First-principles data

HSE run on Zn₃Cu₂La (P6/mmm) finished: DOS within ~0.2 eV of EF = 0.412 states/eV per atom
MS2 run on InSc₂Ag (Pmmm) finished: DOS within ~0.2 eV of EF = 0.686 states/eV per atom, average band velocity magnitude at EF = 3.328 10⁵ m/s
HSE run on Sn₂Mg₄BaSi (P4/mmm) finished: DOS within ~0.2 eV of EF = 0.132 states/eV per atom, GH = 34.26 GPa, VRH Young's modulus = 82.40 GPa, elastic stiffness coefficient c11 = 91.45 GPa, elastic stiffness coefficient c12 = 21.98 GPa, elastic stiffness coefficient c13 = 24.39 GPa
HSE run on InCoNiSc (F4̄3m), at the lattice parameters of ScIrCoIn finished: DOS within ~0.2 eV of EF = 0.336 states/eV per atom, spin polarization P close to the Fermi level = 16.93 %, largest local magnetic moment (spin contribution) = 1.741 μB
r²SCAN run on Al₃CoRe₂ (P4/mmm) finished: DOS within ~0.2 eV of EF = 0.743 states/eV per atom
GGA-PBEsol run on Au3PtGa4 (P4/mmm) finished: DOS within ~0.2 eV of EF = 0.310 states/eV per atom
GGA-PBEsol run on GaBNSb (P3m1), +3.6% (0001) biaxial strain, out-of-plane dimension fixed finished: DOS within ~0.2 eV of EF = 0.152 states/eV per atom, average band velocity magnitude at EF = 3.850 10⁵ m/s, free-carrier plasma energy averaged over all directions = 2.679 eV, unscreened plasma energy in the basal plane = 3.015 eV, ωp ∥ c = 1.833 eV, directionally averaged resistivity–mean free path product = 38.26 10⁻¹⁶ Ω m²
GGA-PBEsol run on NiRuGe (P4/nmm) finished: DOS within ~0.2 eV of EF = 1.230 states/eV per atom, spin polarization P close to the Fermi level = -21.26 %, elastic stiffness coefficient c11 = 230.2 GPa, elastic stiffness coefficient c12 = 234.5 GPa, elastic stiffness coefficient c13 = 182.2 GPa, elastic stiffness coefficient c33 = 343.3 GPa
SOGGA run on Mg3ZrAg4 (P4/mmm) finished: DOS within ~0.2 eV of EF = 0.526 states/eV per atom
HSE run on Cu₂Ni₆C (Fm3̄m) finished: DOS within ~0.2 eV of EF = 0.321 states/eV per atom
LDA run on Al₂Co (Fm3̄m) finished: DOS within ~0.2 eV of EF = 0.604 states/eV per atom, average band velocity magnitude at EF = 5.800 10⁵ m/s, GH = 54.93 GPa, VRH Young's modulus = 144.5 GPa, elastic stiffness coefficient c11 = 213.8 GPa, elastic stiffness coefficient c12 = 89.17 GPa
LDA run on D03 Fe3Ga (Fm-3m), +6.75% shear strain between [001] and [110] finished: DOS within ~0.2 eV of EF = 0.970 states/eV per atom, average band velocity magnitude at EF = 2.211 10⁵ m/s, spin polarization P close to the Fermi level = -42.75 %, largest local magnetic moment (spin contribution) = 2.400 μB; vs measured: unstrained Fe3Ga (Fm-3m): ordered moment 2.5 μB (for Fe)
GGA-PBEsol run on NbMo4 (R-3m), on the lattice of VMo4 finished: DOS within ~0.2 eV of EF = 0.487 states/eV per atom
LDA run on RhRu₂LaB₂ (Cmmm) finished: DOS within ~0.2 eV of EF = 0.506 states/eV per atom
mTASK run on CaIn3 (Pm-3m) finished: DOS within ~0.2 eV of EF = 0.361 states/eV per atom, average band velocity magnitude at EF = 11.61 10⁵ m/s
HSE run on bcc wolfram finished: DOS within ~0.2 eV of EF = 0.299 states/eV per atom, average band velocity magnitude at EF = 9.925 10⁵ m/s